Calculated properties

With r2SCAN+rVV10, we obtain for Sc3SnB (#221) a volume of 20 Å^3/atom. Experimentally, it has a volume of 19.10 Å³/atom (diffraction).